Computed values

DFT-r2SCAN predicts that EuGe3 (europium germanide) (P63/mmc, No. 194) has a pressure coefficient of the highest-frequency mode of -1.6 cm-1/GPa, a −d ln ω_max/d ln V of -0.39, a minimum of −∂ln ω_i/∂ln V over modes with ω_i ≥ 50 cm-1 of -0.39 and a bulk modulus B of 48 GPa.

r2SCAN+rVV10 gives GaAlSb2 (gallium aluminum antimonide) (R3m, No. 160) a pressure coefficient of the highest-frequency mode of 6.7 cm-1/GPa, a −d ln ω_max/d ln V of 1.17, a minimum of −∂ln ω_i/∂ln V over modes with ω_i ≥ 50 cm-1 of 0.9 and a bulk modulus B of 57 GPa.

DFT-r2SCAN predicts that the Mn-Pd compound MnPd7 (Fm-3m, No. 225) has a pressure coefficient of the highest-frequency mode of 3.3 cm-1/GPa, a −d ln ω_max/d ln V of 2.50, a minimum of −∂ln ω_i/∂ln V over modes with ω_i ≥ 50 cm-1 of 1.7 and a bulk modulus B of 174 GPa.

DFT-r2SCAN gives CuRu2O6 (copper ruthenium oxide) (P42/mnm, No. 136) a pressure coefficient of the highest-frequency mode of 4.6 cm-1/GPa, a −d ln ω_max/d ln V of 1.21 and a bulk modulus B of 195 GPa.

r2SCAN+rVV10 gives Sb3O2F5 (P2/c) a pressure coefficient of the highest-frequency mode of 5.6 cm-1/GPa, a −d ln ω_max/d ln V of 0.18, a minimum of −∂ln ω_i/∂ln V over modes with ω_i ≥ 50 cm-1 of -0.63 and a bulk modulus B of 23 GPa.

r2SCAN+rVV10 gives B3 AlSb a pressure coefficient of the highest-frequency mode of 6.3 cm-1/GPa, a −d ln ω_max/d ln V of 1.13, a minimum of −∂ln ω_i/∂ln V over modes with ω_i ≥ 50 cm-1 of 1.13 and a bulk modulus B of 57 GPa. In the lab, AlSb (F-43m) shows a bulk modulus of 58.2 GPa.

DFT-r2SCAN gives NiSbSe (P213, No. 198) a pressure coefficient of the highest-frequency mode of 4.1 cm-1/GPa, a −d ln ω_max/d ln V of 1.77, a minimum of −∂ln ω_i/∂ln V over modes with ω_i ≥ 50 cm-1 of 0.5 and a bulk modulus B of 95 GPa.

DFT-r2SCAN predicts that Bi2GeO5 (Cmc21, No. 36) has a pressure coefficient of the highest-frequency mode of -0.8 cm-1/GPa, a −d ln ω_max/d ln V of -0.07, a minimum of −∂ln ω_i/∂ln V over modes with ω_i ≥ 50 cm-1 of -0.8 and a bulk modulus B of 66 GPa.

DFT-r2SCAN gives two-layer pseudowollastonite (CaO3Si) a pressure coefficient of the highest-frequency mode of 6.9 cm-1/GPa, a −d ln ω_max/d ln V of 0.52, a minimum of −∂ln ω_i/∂ln V over modes with ω_i ≥ 50 cm-1 of -0.09 and a bulk modulus B of 87 GPa. In the lab, CaO3Si (C2/c) shows a bulk modulus of 76 GPa (single crystal, single-crystal XRD in diamond anvil cell to 13.6 GPa).

DFT-r2SCAN gives orthorhombic perovskite CdF3K a pressure coefficient of the highest-frequency mode of 8.6 cm-1/GPa, a −d ln ω_max/d ln V of 1.07, a minimum of −∂ln ω_i/∂ln V over modes with ω_i ≥ 50 cm-1 of -0.9 and a bulk modulus B of 60 GPa.

DFT-r2SCAN predicts that PdP3 (palladium phosphide) (Im-3, No. 204) has a pressure coefficient of the highest-frequency mode of 5.0 cm-1/GPa, a −d ln ω_max/d ln V of 1.31, a minimum of −∂ln ω_i/∂ln V over modes with ω_i ≥ 50 cm-1 of -0.26 and a bulk modulus B of 115 GPa.

DFT-r2SCAN predicts that YMoB4 (yttrium molybdenum boride) (Pbam, No. 55) has a pressure coefficient of the highest-frequency mode of 5.7 cm-1/GPa, a −d ln ω_max/d ln V of 1.45, a minimum of −∂ln ω_i/∂ln V over modes with ω_i ≥ 50 cm-1 of 0.85 and a bulk modulus B of 220 GPa.

DFT-r2SCAN gives CaRuO4 (calcium ruthenium oxide) (I41/amd, No. 141) a pressure coefficient of the highest-frequency mode of 6.8 cm-1/GPa, a −d ln ω_max/d ln V of 0.59, a minimum of −∂ln ω_i/∂ln V over modes with ω_i ≥ 50 cm-1 of -1.1 and a bulk modulus B of 76 GPa.

DFT-r2SCAN gives semi-Heusler CuMnSb a pressure coefficient of the highest-frequency mode of 4.6 cm-1/GPa, a −d ln ω_max/d ln V of 2.02, a minimum of −∂ln ω_i/∂ln V over modes with ω_i ≥ 50 cm-1 of 2.02 and a bulk modulus B of 84 GPa. In the lab, it shows a bulk modulus of 58.2 GPa (powder, synchrotron XRD in a diamond anvil cell).

DFT-r2SCAN gives YPd3S4 (yttrium palladium sulfide) (Pm-3n, No. 223) a pressure coefficient of the highest-frequency mode of 5.2 cm-1/GPa, a −d ln ω_max/d ln V of 1.63, a minimum of −∂ln ω_i/∂ln V over modes with ω_i ≥ 50 cm-1 of -0.1 and a bulk modulus B of 115 GPa.

DFT-r2SCAN predicts that Ba2GeO4 (P21/c, No. 14) has a pressure coefficient of the highest-frequency mode of 7.1 cm-1/GPa, a −d ln ω_max/d ln V of 0.63, a minimum of −∂ln ω_i/∂ln V over modes with ω_i ≥ 50 cm-1 of -0.8 and a bulk modulus B of 68 GPa.

r2SCAN+rVV10 gives Ag2CdSnTe4 (silver cadmium tin telluride) (I-42m, No. 121) a pressure coefficient of the highest-frequency mode of 5.2 cm-1/GPa, a −d ln ω_max/d ln V of 1.25, a minimum of −∂ln ω_i/∂ln V over modes with ω_i ≥ 50 cm-1 of -0.9 and a bulk modulus B of 44 GPa.

DFT-r2SCAN gives antiperovskite CNi3Zn a pressure coefficient of the highest-frequency mode of 6.0 cm-1/GPa, a −d ln ω_max/d ln V of 2.14, a minimum of −∂ln ω_i/∂ln V over modes with ω_i ≥ 50 cm-1 of 1.0 and a bulk modulus B of 213 GPa.

DFT-r2SCAN gives TaP (tantalum phosphide) (I41md, No. 109) a pressure coefficient of the highest-frequency mode of 2.3 cm-1/GPa, a −d ln ω_max/d ln V of 1.19, a minimum of −∂ln ω_i/∂ln V over modes with ω_i ≥ 50 cm-1 of 1.19 and a bulk modulus B of 213 GPa. As measured, it has a bulk modulus of 225 GPa (synchrotron XRD in a diamond anvil cell).

DFT-r2SCAN gives CdGe2MgP4 (I-4, No. 82) a pressure coefficient of the highest-frequency mode of 7.4 cm-1/GPa, a −d ln ω_max/d ln V of 1.40, a minimum of −∂ln ω_i/∂ln V over modes with ω_i ≥ 50 cm-1 of -1.0 and a bulk modulus B of 73 GPa.

DFT-r2SCAN predicts that Zr4GaC2 (zirconium gallium carbide) (Cmcm, No. 63) has a pressure coefficient of the highest-frequency mode of 4.1 cm-1/GPa, a −d ln ω_max/d ln V of 1.17, a minimum of −∂ln ω_i/∂ln V over modes with ω_i ≥ 50 cm-1 of 0.77 and a bulk modulus B of 159 GPa.

DFT-r2SCAN predicts that cubic Laves phase Zn2Zr has a pressure coefficient of the highest-frequency mode of 4.3 cm-1/GPa, a −d ln ω_max/d ln V of 1.84, a minimum of −∂ln ω_i/∂ln V over modes with ω_i ≥ 50 cm-1 of 1.6 and a bulk modulus B of 113 GPa.

DFT-r2SCAN gives the La-Cr-Al compound LaCr2Al20 (Fd-3m, No. 227) a pressure coefficient of the highest-frequency mode of 7.2 cm-1/GPa, a −d ln ω_max/d ln V of 1.57, a minimum of −∂ln ω_i/∂ln V over modes with ω_i ≥ 50 cm-1 of 0.6 and a bulk modulus B of 90 GPa.

DFT-r2SCAN predicts that witherite (BaCO3) (Pnma, No. 62) has a pressure coefficient of the highest-frequency mode of 5.4 cm-1/GPa, a −d ln ω_max/d ln V of 0.18, a minimum of −∂ln ω_i/∂ln V over modes with ω_i ≥ 50 cm-1 of -1.3 and a bulk modulus B of 50 GPa. In the lab, it shows a bulk modulus of 50 GPa (witherite, diamond-anvil direct volume measurement).

r2SCAN+rVV10 gives MgSe4Y2 spinel a pressure coefficient of the highest-frequency mode of 10.9 cm-1/GPa, a −d ln ω_max/d ln V of 2.46, a minimum of −∂ln ω_i/∂ln V over modes with ω_i ≥ 50 cm-1 of -0.6 and a bulk modulus B of 58 GPa.

DFT-r2SCAN predicts that LiAlSe2 (lithium aluminum selenide) (Pna21, No. 33) has a pressure coefficient of the highest-frequency mode of 6.1 cm-1/GPa, a −d ln ω_max/d ln V of 0.63, a minimum of −∂ln ω_i/∂ln V over modes with ω_i ≥ 50 cm-1 of -0.7 and a bulk modulus B of 40 GPa.

DFT-r2SCAN gives the Cu-Ag compound Cu7Ag (I4/mmm, No. 139) a pressure coefficient of the highest-frequency mode of 3.6 cm-1/GPa, a −d ln ω_max/d ln V of 2.29, a minimum of −∂ln ω_i/∂ln V over modes with ω_i ≥ 50 cm-1 of 1.96 and a bulk modulus B of 152 GPa.

DFT-r2SCAN gives InAl3As4 (P-43m) a pressure coefficient of the highest-frequency mode of 5.5 cm-1/GPa, a −d ln ω_max/d ln V of 1.06, a minimum of −∂ln ω_i/∂ln V over modes with ω_i ≥ 50 cm-1 of -1.4 and a bulk modulus B of 71 GPa.

DFT-r2SCAN gives the Sc-Pd-Au-In compound Sc3PdAu2In3 (P-62m, No. 189) a pressure coefficient of the highest-frequency mode of 4.9 cm-1/GPa, a −d ln ω_max/d ln V of 2.36, a minimum of −∂ln ω_i/∂ln V over modes with ω_i ≥ 50 cm-1 of 1.4 and a bulk modulus B of 100 GPa.

DFT-r2SCAN predicts that the Sr-Au-In compound SrAuIn (Pnma, No. 62) has a pressure coefficient of the highest-frequency mode of 4.7 cm-1/GPa, a −d ln ω_max/d ln V of 1.80, a minimum of −∂ln ω_i/∂ln V over modes with ω_i ≥ 50 cm-1 of 1.4 and a bulk modulus B of 55 GPa.

DFT-r2SCAN predicts that BaCr2As2 (I4/mmm) has a pressure coefficient of the highest-frequency mode of 5.4 cm-1/GPa, a −d ln ω_max/d ln V of 1.18, a minimum of −∂ln ω_i/∂ln V over modes with ω_i ≥ 50 cm-1 of 0.9 and a bulk modulus B of 55 GPa.

DFT-r2SCAN gives Ag2MgSnS4 (silver magnesium tin sulfide) (I-4, No. 82) a pressure coefficient of the highest-frequency mode of 8.8 cm-1/GPa, a −d ln ω_max/d ln V of 1.42, a minimum of −∂ln ω_i/∂ln V over modes with ω_i ≥ 50 cm-1 of 0.1 and a bulk modulus B of 57 GPa.